First-principles data

Compound, Space group, Case, lab value, Functional, Remark, Computed energy band gap [eV]
orthorhombic Gd2EuO3, Imm2, +4.5% uniaxial strain along [100], -, DFT-PBE, -, 0.00
tetragonal Sr2AgO4, I4/mmm, +1% uniaxial strain along [100], -, DFT-PBE, -, 0.00
monoclinic ordered In0.25Ga0.375Al0.375N, Pm, +3.38% shear strain between [001] and [010], -, mBJ, -, 1.92
cubic NiSi, Fm-3m, -, "NiSi (Pnma): band gap 0 eV (metallic, no gap)", DFT-PBE, -, 0.00
zinc blende CdSe, F-43m, +0.5% uniaxial strain along [110], "unstrained CdSe (sphalerite, F-43m): band gap 1.7 eV (300 K, direct)", WC, -, 0.49
rhombohedral V2PtNiSi2, R3m, -, -, DFT-PBE, -, 0.00
monoclinic Sb4N3F3, C2/m, -, -, DFT-PBEsol, -, 0.18
rhombohedral KNbSe3, R3m, -, -, DFT-r2SCAN, -, 0.35
tetragonal perovskite PbTiO3, -, +3% uniaxial strain along [110], -, GW (G0W0 from LDA), -, 3.07
Y2Ru3Ni, R-3m, +3% biaxial strain in the (11-20) plane, -, RPBE, -, 0.00
HfTaNb2C4, C2/m, "-3% biaxial strain in the (001) plane, other dimensions held", -, DFT-PBE, -, 0.00
cubic TiN, Fm-3m, on the lattice of InN, "unstrained TiN (phase not stated): band gap 0 eV (metallic, no gap)", DFT (LDA), -, 0.00
monoclinic ordered In0.25Ga0.25Al0.5N, Cm, "+2.4% uniaxial strain along [010], other dimensions held", -, SCAN, -, 2.22
orthorhombic TiCrO4, Pmn21, +2.25% shear strain between [010] and [001], -, PW91, -, 0.00
zinc blende InP, F-43m, -, band gap 1.3 eV (sphalerite), GW (G0W0 from LDA), -, 1.00
AlIn3SbP3, R3m, on the lattice of AlIn3SbAs3, -, PBE+D3, doubtful: the gap is so narrow that the bands may be crossed or inverted, 0.04
rhombohedral ordered Ge0.3Si0.7, R3m, -, "Ge0.3Si0.7 (alloy, amorphous): optical gap 1.55 eV (film, hydrogenated (a-Si1-xGex:H), glow discharge)", DFT-PBEsol, -, 0.43
orthorhombic Hf3SiO8, Cmmm, Pmmm order, -, DFT-PBEsol, -, 2.72
ZrNBr, -, "two-dimensional structure, -2% biaxial strain in its plane", -, RPBE, -, 1.67
monoclinic HgZn5Te6, Cm, "-3% biaxial strain in the (100) plane, other dimensions held", -, HSE06@PBE, -, 1.84
monoclinic Y2CdZrO6, P21/c, -3% uniaxial strain along [100], -, HSE06@PBE, -, 3.67
trigonal MgGe2ZrO5, P3m1, +0.75% biaxial strain in the (0001) plane, -, optB88-vdW, -, 0.91
trigonal ordered Ge0.625Si0.375, P3m1, -, -, PBE0, -, 1.55
tetragonal In2AlNSb2, I-4m2, "-3% biaxial strain in the (001) plane, other dimensions held", -, LAK, -, 0.00
TiSn3S8, -, two-dimensional structure, -, DFT-PBEsol, -, 0.42
rhombohedral CaZnO2, R3m, R3m order with 38% unlike pairs, -, HSE03, -, 3.76
HfTi3, P4/mmm, +6.75% shear strain between [110] and [001], -, BLYP, -, 0.00
WN, P63mc, on the lattice of NbN, -, LDA (VWN), -, 0.00
orthorhombic HfSnO4, Cmmm, "+2.4% uniaxial strain along [001], other dimensions held", -, WC, -, 2.08
hexagonal Nb4C3Hf, P63/mmc, +1.5% biaxial strain in the (0001) plane, -, DFT-PBEsol, -, 0.00
CdZnBr4, -, sheet, -, DFT-HSE06, -, 4.73
monoclinic BaNi2As2, C2/m, -1.6% biaxial strain in the (001) plane, "unstrained BaNi2As2 (C2/m): band gap 0 eV (a metal, no gap)", WC, -, 0.00